Crystal	Symmetry	Case	Theory	Remark	Result	experiment
LaLuCo2Si2	Imma	+2.4% uniaxial strain along [100]	PET-OMat-S (machine-learned potential)	doubtful: it relaxed to a cell whose proportions differ from the given one's by over 8%; without LO-TO splitting	top zone-centre optical mode 352 cm^-1	-
InGa₃SbAs₃	Amm2, #38	-	r²SCAN	-	a 4.163 Å; cell length b 8.341 Å; unit-cell parameter c 11.81 Å; mass per unit volume 5.432 g/cm3; nearest-neighbor distance averaged over all atoms 2.495 Å; minimum first-shell coordination distance d_min of Ga 2.450 Å	-
β-ZnMoO₄	-	-3% biaxial strain parallel to (100)	r²SCAN	-	lowest ω_opt(Γ) (< 0 if imaginary) 103.3 cm^-1	-
AsVO₄	I4₁/amd, #141	-	DD-PBE0	-	calculated lowest direct bandgap 2.232 eV	-
NbSi2	Cmcm	+1.2% biaxial strain in the (001) plane	HSE	-	V/N 15.1 Å³ per atom	unstrained NbSi2 (P6222): volume = 14.60 Å³/atom (diffraction)
Ca₂Ti₂SnO₈	C2/m, #12	-	GGA-PBEsol	-	reciprocal of the direction-averaged inverse hole effective mass 2.434 m0; Voigt–Reuss–Hill shear modulus 43.32 GPa; modulus of elasticity (Hill average) 116.9 GPa; ν_H 0.349; aggregate compressional wave velocity V_P 6.646 km/s; shear sound speed (polycrystalline) 3.202 km/s	-
Ca₂MgH₆	P3̄m1, #164	-	RPA@r²SCAN	-	ΔE_f -0.46 eV atom⁻¹	-
Gd₆As₂PSb₃	C2/m, #12	-	HSE	-	net magnetization 3.50 μ_B/atom	-